Within CAM-B3LYP, tetragonal Ga$_4$Pb$_4$GeS$_{12}$ in P-42$_1$c (geometry: r2SCAN) is found to have a theoretical energy band gap of 5.78 eV. Measurements on it find a band gap of 2.35 eV (optical spectrum).
Within HSE06, monoclinic thallium gallium selenide in C2/c is found to have a theoretical energy band gap of 2.18 eV. Experiment gives it a band gap of 1.93 eV (indirect).
Cs2AgSbCl6 double perovskite in Fm-3m (on the r2SCAN+rVV10 structure) was studied in G₀W₀@r²SCAN, where its theoretical energy band gap equals 2.72 eV.
Within HSEsol, LiCuVO4 in Imma is found to have a theoretical energy band gap of 3.27 eV. Measurements on LiCuVO4 (Imma) find an optical gap of 2.15 eV (single crystal, along b, ellipsometry on cooling).
Within HSEsol, Ba(IO3)2·H2O in C2/c is found to have a theoretical energy band gap of 5.21 eV.
Within G₀W₀@r²SCAN, orthorhombic titanium(III) oxybromide in Pmmn (geometry from r2SCAN+U with rVV10 dispersion) is found to have a theoretical energy band gap of 1.63 eV. In experiments on it, the optical gap is 2.0 eV (roughly, between 4 and 300 K, by optical transmittance, on a single crystal).
cubic yttrium sesquioxide in Ia-3 (geometry: r2SCAN) was studied in DD-RSH-CAM with spin-orbit coupling, where its theoretical energy band gap equals 7.05 eV. In experiments on Y2O3 (Ia-3), the band gap is 5.6 eV (approximate).
Within HLE17, IrSe2 in Pnma (on the r2SCAN structure) is found to have a theoretical energy band gap of 0.10 eV. In experiments on it, the band gap is 1.0 eV (powder, 300 K, optical absorption).